{"formula": "HgAl2C2", "sg": "P-3m1", "xc": "PBEsol", "density of states within about 0.2 eV of the Fermi energy [states/eV per atom]": 0.140}
{"formula": "SrAg2Ge2", "sg": "I4/mmm", "xc": "r2SCAN", "density of states within about 0.2 eV of the Fermi energy [states/eV per atom]": 0.293}
{"formula": "CdTe", "sg": "P63/mmc", "xc": "r2SCAN", "density of states within about 0.2 eV of the Fermi energy [states/eV per atom]": 0.215, "avg. Fermi velocity vF [10⁵ m/s]": 3.906, "energy relative to zinc blende [meV/atom]": 195.0}
{"formula": "B32 LiZn", "xc": "r2SCAN", "density of states within about 0.2 eV of the Fermi energy [states/eV per atom]": 0.292, "avg. Fermi velocity vF [10⁵ m/s]": 10.66, "direction-averaged ωp [eV]": 8.063, "⟨ρλ⟩ (orientational average) [10⁻¹⁶ Ω m²]": 8.510}
{"formula": "Hf3TiN4", "sg": "Pm-3m", "xc": "PBE", "density of states within about 0.2 eV of the Fermi energy [states/eV per atom]": 0.368}
{"formula": "3R-CaSi2", "sg": "R-3m", "case": "under uniaxial strain of -1.2% in the [11-20] direction", "xc": "r2SCAN", "density of states within about 0.2 eV of the Fermi energy [states/eV per atom]": 0.187, "avg. Fermi velocity vF [10⁵ m/s]": 4.028, "direction-averaged ωp [eV]": 2.136, "⟨ρλ⟩ (orientational average) [10⁻¹⁶ Ω m²]": 49.64, "strain energy per atom [meV/atom]": 1.263, "applied uniaxial stress (σ > 0 for tension) [GPa]": -1.546}
{"formula": "Nb3Ir", "sg": "Pm-3n", "xc": "PBEsol", "density of states within about 0.2 eV of the Fermi energy [states/eV per atom]": 0.688}
{"formula": "OsO2", "sg": "P42/mnm", "xc": "PBEsol", "density of states within about 0.2 eV of the Fermi energy [states/eV per atom]": 0.484, "modulus of rigidity (Hill average) [GPa]": 94.67, "E_Hill [GPa]": 258.1, "elastic stiffness coefficient c11 [GPa]": 332.7, "elastic stiffness coefficient c12 [GPa]": 298.7, "elastic stiffness coefficient c13 [GPa]": 240.3}
{"formula": "NbIr3", "sg": "Pm-3m", "xc": "r2SCAN", "density of states within about 0.2 eV of the Fermi energy [states/eV per atom]": 0.341, "avg. Fermi velocity vF [10⁵ m/s]": 6.649}
{"formula": "γ-CuTi-type ZrAg", "xc": "PBE", "density of states within about 0.2 eV of the Fermi energy [states/eV per atom]": 0.578, "avg. Fermi velocity vF [10⁵ m/s]": 4.823}
{"formula": "B2 TiRu", "sg": "Pm-3m", "xc": "LDA", "density of states within about 0.2 eV of the Fermi energy [states/eV per atom]": 0.277, "avg. Fermi velocity vF [10⁵ m/s]": 6.856, "direction-averaged ωp [eV]": 5.216, "⟨ρλ⟩ (orientational average) [10⁻¹⁶ Ω m²]": 13.47}
{"formula": "hexagonal close-packed Ti", "xc": "PW91", "density of states within about 0.2 eV of the Fermi energy [states/eV per atom]": 1.114, "avg. Fermi velocity vF [10⁵ m/s]": 2.667, "direction-averaged ωp [eV]": 3.824, "in-plane Drude plasma frequency [eV]": 3.788, "c-axis Drude plasma frequency [eV]": 3.896, "⟨ρλ⟩ (orientational average) [10⁻¹⁶ Ω m²]": 11.70, "experimental value": "plasma energy 2.52 eV (Drude fit by eye to infrared optical constants)"}